DFT results

[PBEsol] monoclinic ZrO2 (P21/c), -3% biaxial strain in the (001) plane: lattice constant a = 4.974 Å, lattice constant b = 5.056 Å, lattice constant c = 5.451 Å, density = 6.039 g/cm³, mean distance to the nearest neighbour = 2.039 Å, shortest distance from O to its first shell of neighbours = 2.000 Å [experiment: ZrO2 (P21/c): a = 5.148, b = 5.203, c = 5.316 Å (on the paper's own axes); unstrained ZrO2 (monoclinic, P21/c): density = 5.83 g/cm³]
[vdW-DF-cx] 2H-MoTe2 (P63/mmc), +2.4% uniaxial strain along [1-100]: hole mass (harmonic mean over directions) = 1.224 m_e, energy relative to the unstrained cell = 5.429 meV/atom, uniaxial stress, positive in tension = 2.751 GPa
[vdW-DF] CuFeP (P-62m), at 2 GPa: magnetic moment = 0.64 μB/atom
[PBE] ordered NiGe0.5Si0.5 (Pmc21): volume = 13.0 Å³/atom
[rev-vdW-DF2] TiMoSe4 (P-6m2), +0.75% shear strain between [0001] and [11-20] (remark: doubtful): density of states within about 0.2 eV of the Fermi level = 0.223 states/eV per atom
[LAK] NaAgO (F-43m) (remark: doubtful: it includes the strain energy of another functional's geometry): formation energy = -0.76 eV/atom
[WC] orthorhombic La2Ti2O7 (Cmc21), -1.2% uniaxial strain along [010] (remark: doubtful): hole mass (harmonic mean over directions) = 3.193 m_e
[PET-OMat-S (machine-learned potential)] Pt2CdSe3 (P-3m1) (remark: without LO-TO splitting): highest zone-center phonon = 224 cm-1
[PBEsol] ZrSiC2 (P3m1), -1.6% biaxial strain in the (0001) plane: volume = 12.8 Å³/atom
[LDA] NiCoB2 (I-4m2): density of states within about 0.2 eV of the Fermi level = 0.309 states/eV per atom
[PBE] ZrGeSiO6 (P2): electron effective mass = 0.91 m_e
[r2SCAN] Co3Pd (P-6m2): magnetic moment = 1.46 μB/atom